tetragonal Ti2TaNbGe4As4 [I4mm] by hybrid DFT (HSE06) → calculated VBM–CBM gap 0.00 eV
hexagonal ZnWN2 [P63/mmc], under biaxial strain of -2.25% in the (10-10) plane by MN12-SX → calculated VBM–CBM gap 1.17 eV
ThSi2-type yttrium disilicide [I41/amd] by r2SCAN-L → calculated VBM–CBM gap 0.00 eV; vs expt.: YSi2 (phase not stated): band gap = 0 eV (metallic, no gap)
rhombohedral HfSn3S6Se2 [R-3m] by hybrid DFT (HSE06) → calculated VBM–CBM gap 1.28 eV
SrI2 [P-62m] by hybrid DFT (HSE06) → calculated VBM–CBM gap 4.06 eV
tetragonal iron(III) tantalate (FeTaO4) [I-4m2], under biaxial strain of -3.6% in the (001) plane, other dimensions fixed by hybrid DFT (HSE06) → calculated VBM–CBM gap 3.27 eV
monoclinic ScInAl2N4 [C2/m], 4 GPa by DFT (r2SCAN) → calculated VBM–CBM gap 2.39 eV
tetragonal LaPdMnGe2 [I-4m2], 10 GPa by DFT (LDA) → calculated VBM–CBM gap 0.00 eV
ThCr2Si2-type GdIr2Si2, under biaxial strain of +2% in the (001) plane, other dimensions fixed by rev-vdW-DF2+U+SOC → calculated VBM–CBM gap 0.00 eV
orthorhombic Cd2Zn2S3Se [Pmm2] by LMBJ → calculated VBM–CBM gap 2.62 eV
monoclinic copper diselenite (CuSe2O5) [C2/c] by HSE06+D3(BJ) (remark: not the ground state) → calculated VBM–CBM gap 3.03 eV
orthorhombic ordered Sc0.25Al0.75N [Amm2], under biaxial strain of +2% in the (010) plane by TASK → calculated VBM–CBM gap 3.95 eV
Ga3PSb2 [I-4m2], at 1 GPa by rMS-RPBEl (remark: doubtful: the cell isn't fully relaxed) → calculated VBM–CBM gap 0.26 eV
tetragonal lithium orthoniobate (Li3NbO4) [I-42m] by DSH → calculated VBM–CBM gap 9.03 eV
trigonal Sr2CaO3 [P-3m1], under biaxial strain of +1% in the (0001) plane, other dimensions fixed by M06 → calculated VBM–CBM gap 5.57 eV
monoclinic yttrium(III) sulfide (Y2S3) [C2/m] by hybrid DFT (HSE06) → calculated VBM–CBM gap 2.60 eV; vs expt.: Y2S3 (monoclinic, P21/m): band gap = 2.58 eV
cubic beryllium telluride (BeTe) [F-43m], uniaxial strain ε = +0.5% along [001] by DD-RSH-CAM → calculated VBM–CBM gap 2.87 eV; vs expt.: unstrained BeTe (F-43m): band gap = 2.8 eV (indirect)
tetragonal CSi3 [P-4m2] by hybrid DFT (HSE06) → calculated VBM–CBM gap 0.00 eV
CsRb2Ir3S6 [Cm] by hybrid DFT (HSE06) → calculated VBM–CBM gap 2.33 eV
tetragonal K2Na2OSe [P4mm] by DFT (r2SCAN) → calculated VBM–CBM gap 2.38 eV
tetragonal MgCdZn2S4 [I-42m] by hybrid DFT (HSE06) → calculated VBM–CBM gap 3.23 eV
tetragonal BaSr2Cd [I4/mmm], using the BaSr2Zn cell parameters by hybrid DFT (HSE06) → calculated VBM–CBM gap 0.00 eV
tetragonal YScZnAg [P4mm] by HISS+SOC → calculated VBM–CBM gap 0.00 eV
tetragonal MgCuCd2Se4 [I-42m] by HISS → calculated VBM–CBM gap 0.00 eV
monoclinic Mo2WRu3Ni6 [C2/m], under biaxial strain of -1.2% in the (001) plane by DFT (r2SCAN) → calculated VBM–CBM gap 0.00 eV
orthorhombic BiCuO4 [Cmmm], under biaxial strain of +1% in the (001) plane by hybrid DFT (HSE06) → calculated VBM–CBM gap 0.00 eV
orthorhombic ordered Zn0.5Cd0.5Se [Cmmm] by hybrid DFT (HSE06) → calculated VBM–CBM gap 1.90 eV; vs expt.: Zn0.5Cd0.5Se (alloy, F-43m): band gap = 2.1 eV (experimental value quoted from Adachi's 2009 compilation)
rhombohedral Mg2AsSbO6 [R-3] by DFT-PBEsol → calculated VBM–CBM gap 1.76 eV
cubic VPd3 [Pm-3m] by DFT (LDA) → calculated VBM–CBM gap 0.00 eV
trigonal Cs4Sn3PbSb4 [P3m1], under biaxial strain of -1.6% in the (10-10) plane by GW (G0W0@r2SCAN) → calculated VBM–CBM gap 0.44 eV
As2Se3 [P-3m1] by HSE06+D3(BJ) → calculated VBM–CBM gap 0.78 eV; vs expt.: As2Se3 (amorphous): optical gap = 1.8 eV (bulk glass)
ottemannite tin sesquisulfide [Pnma], under biaxial strain of -1% in the (001) plane by r2SCAN+rVV10 → calculated VBM–CBM gap 0.80 eV; vs expt.: unstrained Sn2S3 (Pnma): band gap = 1.09 eV